First-principles data

Task: estimate the PBE0@PBE result for SnZnO$_{2}$ in #166.
Answer: theoretical lowest direct band-gap energy E$_{dir}$ 1.934 eV

Task: estimate the GGA-PBEsol result for TlInSeTe in Ima2 (-1% biaxial strain in the (010) plane).
Answer: theoretical lowest direct band-gap energy E$_{dir}$ 0.221 eV

Task: estimate the LDA result for RbAgO in #129.
Answer: theoretical lowest direct band-gap energy E$_{dir}$ 0.684 eV

Task: estimate the HSE06@PBE result for KBiHf$_{2}$O$_{6}$ in #123.
Answer: theoretical lowest direct band-gap energy E$_{dir}$ 4.311 eV

Task: estimate the LDA result for a sheet of BN.
Answer: theoretical lowest direct band-gap energy E$_{dir}$ 4.606 eV

In the lab, Cs2O (R-3m) shows a smallest direct gap of 2.2 eV (powder, 4.2 K, optical absorption).
Q: What does HSE give for anti-CdCl2-type Cs2O in R-3m?
A: The theoretical lowest direct band-gap energy E$_{dir}$ is 2.553 eV.

Task: estimate the r²SCAN+rVV10 result for Mn4SeTe3 in P4mm (+0.5% biaxial strain in the (001) plane).
Answer: theoretical lowest direct band-gap energy E$_{dir}$ 1.354 eV

When AlP (F-43m) is measured, the smallest direct gap is 3.6 eV (cubic, 4.2 K, at Γ point).
Task: estimate the GW (G₀W₀@PBE) result for zinc-blende AlP in F-43m.
Answer: theoretical lowest direct band-gap energy E$_{dir}$ 3.932 eV

Task: estimate the r²SCAN result for beta-NaS in P63/mmc (+1% biaxial strain in the (0001) plane).
Answer: theoretical lowest direct band-gap energy E$_{dir}$ 1.701 eV

Q: What does HSE06@PBE give for NaLuS$_{2}$ (sodium lutetium sulfide) in #166?
A: The theoretical lowest direct band-gap energy E$_{dir}$ is 4.436 eV.

Task: estimate the GGA-PBEsol result for LaYAl$_{2}$O$_{6}$ in #121 (1.5 GPa).
Answer: theoretical lowest direct band-gap energy E$_{dir}$ 3.599 eV

Task: estimate the LDA result for Cu$_{2}$YGaS$_{4}$ in #82 (cell parameters taken from Cu$_{2}$InGaS$_{4}$).
Answer: theoretical lowest direct band-gap energy E$_{dir}$ 1.313 eV

Q: What does GGA-PBEsol give for BaAl2SnO6 in R32 (at 4.5 GPa)?
A: The theoretical lowest direct band-gap energy E$_{dir}$ is 0.293 eV.

Experiment gives Cd0.5Zn0.5S0.5Se0.5 (wurtzite, P63mc) a band gap of 2.45 eV (film, 300 K, optical transmission).
Q: What does LDA give for CdZnSSe in #156?
A: The theoretical lowest direct band-gap energy E$_{dir}$ is 0.539 eV.

In the lab, unstrained NaF (NaCl structure, Fm-3m) shows a band gap of 11.6 eV.
Q: What does GGA-PBE give for rock salt sodium fluoride in #225 (+2% [110] uniaxial strain)?
A: The theoretical lowest direct band-gap energy E$_{dir}$ is 6.030 eV.

As measured, BP (F-43m) has a smallest direct gap of 4.25 eV (film, photo- and electroreflectance).
Task: estimate the HSE06@PBE result for BP (boron phosphide) in #187 (biaxially strained by +1% in the (0001) plane).
Answer: theoretical lowest direct band-gap energy E$_{dir}$ 1.282 eV

As measured, unstrained Ta2O5 (Amm2) has a band gap of 4.0 eV (powder, diffuse reflectance).
Q: What does GGA-PBE give for Ta2O5 in C2/m (+1.6% uniaxial strain along [010])?
A: The theoretical lowest direct band-gap energy E$_{dir}$ is 3.304 eV.

In the lab, unstrained GeO2 (rutile, P42/mnm) shows a band gap of 4.68 eV (10 K, optical absorption).
Q: What does HSE06@PBE give for rutile GeO2 in P42/mnm (+1% uniaxial strain along [001])?
A: The theoretical lowest direct band-gap energy E$_{dir}$ is 3.350 eV.

Q: What does GGA-PBEsol give for GeZr$_{3}$O$_{8}$ in #21 (cell parameters taken from HfZr$_{3}$O$_{8}$)?
A: The theoretical lowest direct band-gap energy E$_{dir}$ is 3.173 eV.

Task: estimate the HSE06@PBE result for Ga$_{3}$AlAs$_{3}$Sb in #8 (shear strain of +1.8% between the [010] and [100] directions).
Answer: theoretical lowest direct band-gap energy E$_{dir}$ 1.060 eV

Q: What does rev-vdW-DF2 give for ZnPb2O3 in P4/nmm (on the lattice of ZnSn2O3)?
A: The theoretical lowest direct band-gap energy E$_{dir}$ is 0.580 eV.

Task: estimate the GW (G₀W₀@PBE) result for Mg$_{4}$CBr$_{4}$ in #139.
Answer: theoretical lowest direct band-gap energy E$_{dir}$ 1.582 eV

Task: estimate the HSE06@PBE result for Ag$_{2}$ClI in #166.
Answer: theoretical lowest direct band-gap energy E$_{dir}$ 1.594 eV

Q: What does SCAN give for YScN$_{2}$ in #166?
A: The theoretical lowest direct band-gap energy E$_{dir}$ is 1.034 eV.